Computed values

Within vdW-DF-C09, W4TaHf (space group F-43m, no. 216) is found to have a D(E) averaged from about 0.2 eV below to about 0.2 eV above EF of 0.462 states/eV per atom.
α-cristobalite GeO2 (space group P41212) (-1.2% biaxial strain in the (001) plane) was studied in DFT (LDA), where its lowest optical-branch frequency at the BZ center (negative for an imaginary mode) equals 75.15 1/cm.
Within DFT (r2SCAN), V3B4 (space group Immm, no. 71) is found to have a volume per atom of 8 Å^3/atom. Measurements on V3B4 (Immm) find a volume of 8.52 Å³/atom (diffraction).
Within DFT-PBEsol, Al4NiRu (space group R-3m, no. 166) is found to have a lowest optical-branch frequency at the BZ center (negative for an imaginary mode) of 101.5 1/cm.
NbCrC (space group P3m1) was studied in DFT-PBE, where its ΔHf equals -0.3 eV atom⁻¹.
Within SevenNet-l3i5 (machine-learned potential), lithium tungstate (space group Fd-3m, no. 227) (-2.4% equibiaxial strain in (001)) is found to have a volume per atom of 11 Å^3/atom. As measured, unstrained Li2WO4 (C2/c) has a volume of 10.36 Å³/atom (diffraction).
Ge3Si3N8 (space group Imm2) (+1.5% biaxial strain in the (100) plane) was studied in DFT (r2SCAN), where its harmonic mean of the directional hole effective masses equals 0.756 m_0, its strain-induced change in total energy equals 8.135 meV/atom and its average in-plane stress (tensile positive) equals 9.841 GPa.
Within DFT-PBE, TiSnPb2O6 (space group Pmm2, no. 25) (+0.8% equibiaxial strain in (001)) is found to have a me* of 0.79 m_0.
Al3AsBi2 (space group P3m1, no. 156) was studied in DFT-PBEsol, where its computed bandgap equals 0.0 eV.
Within rev-vdW-DF2, TiW3S5Se3 (space group P3m1, no. 156) is found to have a density of 7.195 g/cm³, a mean nearest-neighbour (NN) spacing of 2.461 Å, a unit cell dimension a of 3.250 Å, a lattice parameter c of 25.15 Å and an average nearest-neighbor distance at the 6-coordinate Ti site of 2.468 Å.
W3Ta2 (space group C2/m, no. 12) was studied in PET-OMat-S (machine-learned potential), where its ΔHf equals -0.1 eV atom⁻¹.
Within DFT (LDA), PtSn4Se10 (space group P-3m1, no. 164) is found to have a D(E) averaged from about 0.4 eV below to about 0.4 eV above EF of 0.174 states/eV per atom.
ZrPtS2Se2 (space group P2/m) was studied in DFT (r2SCAN), where its harmonic mean of the directional hole effective masses equals 0.477 m_0.
silver zinc tin sulfide (space group I-4, no. 82) was studied in PBE+rVV10L (remark: doubtful: it includes the strain energy of another functional's geometry), where its energy relative to the Pmn21 phase equals -11.41 meV/atom.
Within PET-OMAD-S (machine-learned potential), Ta3Al3N8 (space group R-3m, no. 166) is found to have a lowest optical-branch frequency at the BZ center (negative for an imaginary mode) of 95.34 1/cm.
Within HSEsol, wurtzite boron nitride is found to have a computed smallest direct gap of 9.826 eV. Measurements on BN (hexagonal (h-BN), P63/mmc) find a smallest direct gap of 6.45 eV (film, doped, 300 K, photocurrent excitation spectroscopy).
Within DFT-PBEsol, heptascandium decachloride (space group C2/m, no. 12) (-1% equibiaxial strain in (001)) is found to have a volume per atom of 23 Å^3/atom. In the lab, unstrained Sc7Cl10 (C2/m) shows a volume of 23.71 Å³/atom (diffraction).
Within DFT-PBEsol, Cu4Pt (space group Immm, no. 71) (remark: without LO-TO splitting) is found to have a maximum zone-center phonon frequency (no LO-TO splitting) of 239 1/cm.
Within DFT-PBE, SnPTe3 (space group P21/c) is found to have a ΔHf of 0.0 eV atom⁻¹.
Within optB88-vdW, B20 manganese monosilicide is found to have a total magnetic moment per atom of 0.5 μB/atom. As measured, it has a saturation moment per atom of 0.2 μB (B20, spontaneous moment per Mn; helimagnetic in zero field).
Within DFT-PBEsol, AgMn (space group R-3m, no. 166) (using the MnCu cell parameters) is found to have a mean nearest-neighbour (NN) spacing of 2.442 Å and an average nearest-neighbor distance at the 12-coordinate Ag site of 2.494 Å.
AlGa2BN4 (space group P3m1, no. 156) was studied in DFT (LDA), where its me* equals 0.33 m_0.
Within DFT-PBEsol, MoReO6 (space group P4/mmm, no. 123) (+2% (001) biaxial strain, out-of-plane dimension fixed) is found to have a D(E) averaged from about 0.2 eV below to about 0.2 eV above EF of 0.159 states/eV per atom.
Within BLYP, L12 AgAu3 (space group Pm-3m) is found to have a computed bandgap of 0.0 eV.